DFT results

HSE06@PBE gives a sheet of SnTe a theoretical band gap of 0.75 eV.

GW (G₀W₀@PBE) predicts that NaLiClBr in R3m (at 1 GPa) has a theoretical band gap of 7.11 eV.

PBE+D3(BJ) predicts that cubic BP has a theoretical band gap of 1.26 eV. Experiment gives it a band gap of 2.0 eV (zinc blende).

PBE0@PBE gives KBe2BO3F2 in R32 (started as C2) a theoretical band gap of 8.83 eV. In the lab, KBe2BO3F2 (R32) shows an optical gap of 9.7 eV (7 K, lowest).

LDA predicts that orthorhombic PtSi in Pnma (at 3 GPa) has a theoretical band gap of 0.00 eV. In the lab, PtSi (B31, Pnma) at ambient pressure shows a band gap of 0 eV (a metal, no gap).

LDA gives GeSi2 in Cm (uniaxial [001] strain of -0.75%) a theoretical band gap of 0.40 eV.

LDA gives GeBi2Te4 in R-3m a theoretical band gap of 0.00 eV. Experiment gives GeBi2Te4 (R-3m) a band gap of 0.2 eV (0 K).

PBE predicts that Pb2ZrTiO6 in P4mm (-0.5% uniaxial strain along [110]) has a theoretical band gap of 2.40 eV.

PBE+D3(BJ) predicts that tetragonal perovskite KNbO3 (-2.4% (001) biaxial strain) (remark: doubtful: it relaxed to a cell whose proportions differ from the given one's by over 8%) has a theoretical band gap of 1.72 eV.

GW (G₀W₀@PBE) gives C in Fd-3m (+1.8% [110]/[001] shear strain) a theoretical band gap of 5.44 eV. Measurements on unstrained C (diamond, Fd-3m) find a band gap of 5.33 eV (indirect).

PBE predicts that GaAl3O6 in Cm has a theoretical band gap of 3.54 eV. As measured, GaAl3O6 (alloy, R-3c) has a band gap of 7.88 eV (film, XPS energy-loss onset).

GW (G₀W₀@PBE) gives CsInP2S6 in Imm2 a theoretical band gap of 2.71 eV.

r2SCAN predicts that Mn6SSe4Te in P3m1 has a theoretical band gap of 0.00 eV.

r2SCAN gives TiVO4 in P21/c (+1.5% (001) biaxial strain) a theoretical band gap of 0.00 eV.

GW (G₀W₀@PBE) predicts that rock-salt BaSe in Fm-3m has a theoretical band gap of 3.18 eV. Experimentally, it has a band gap of 3.58 eV.

HSE06 gives ordered InBr0.25Cl0.25I0.5 in Cm a theoretical band gap of 1.36 eV.

r2SCAN+rVV10 gives ScTaO4 in Pnc2 a theoretical band gap of 4.14 eV.

WC gives Al in Fm-3m a theoretical band gap of 0.00 eV. In the lab, it shows a band gap of 0 eV (a metal, no gap).

GW (G₀W₀@PBE) gives ordered Ga0.25Al0.75N in P-4m2 (-3.6% (110) biaxial strain) a theoretical band gap of 4.41 eV. Measurements on Ga0.25Al0.75N (alloy, wurtzite, P63mc) find a band gap of 5.25 eV (film, 300 K, deep-UV photoluminescence).

LDA predicts that Cr2F5 in C2/c has a theoretical band gap of 0.17 eV.

PBEsol gives SmS in Fm-3m (uniaxial [110] strain of -1%) a theoretical band gap of 0.00 eV. As measured, unstrained SmS (Fm-3m) has a band gap of 0.2 eV (4f-5d transition, approximate).

PBE predicts that ordered Si0.5Ge0.5 in P-6m2 (uniaxial [11-20] strain of +1.6%) has a theoretical band gap of 0.00 eV. In experiments on Si0.5Ge0.5 (alloy, amorphous), the optical gap is 1.43 eV (film, hydrogenated a-Si,Ge:H, about 50 at.% Ge, magnetron sputtered, Tauc plot).

HSE06 gives YScGa2N4 in Cm (at 6 GPa) a theoretical band gap of 2.53 eV.

HSE06@PBE predicts that α-NaAlO2 in R-3m (-2.4% (0001) biaxial strain) has a theoretical band gap of 6.72 eV.

r2SCANh gives ordered Zr0.25Ti0.75O2 in C2/m (P = 12 GPa) a theoretical band gap of 3.41 eV.

optB88-vdW gives Sn2ZrHfO6 in Pmm2 (on the lattice of Ge2ZrHfO6) a theoretical band gap of 1.53 eV.

PBEsol predicts that InGaMgO4 in R3m has a theoretical band gap of 2.06 eV.

HSE06@PBE predicts that ordered In0.75Ga0.25Se in P3m1 (-1% (11-20) biaxial strain) has a theoretical band gap of 0.94 eV.

PBE0@PBE predicts that anatase HfO2 in I41/amd has a theoretical band gap of 6.99 eV. When HfO2 (phase not stated) is measured, the band gap is 5.6 eV.

optB88-vdW predicts that ordered W0.25Mo0.75Te2 in Pmm2 (uniaxial [001] strain of +2%) has a theoretical band gap of 0.69 eV.

PBE gives CaGa4 in I4/mmm a theoretical band gap of 0.00 eV.

PBE0@PBE predicts that ordered Sn0.25Ge0.75O2 in P3m1 (cell parameters taken from SnSi3O8) has a theoretical band gap of 5.87 eV.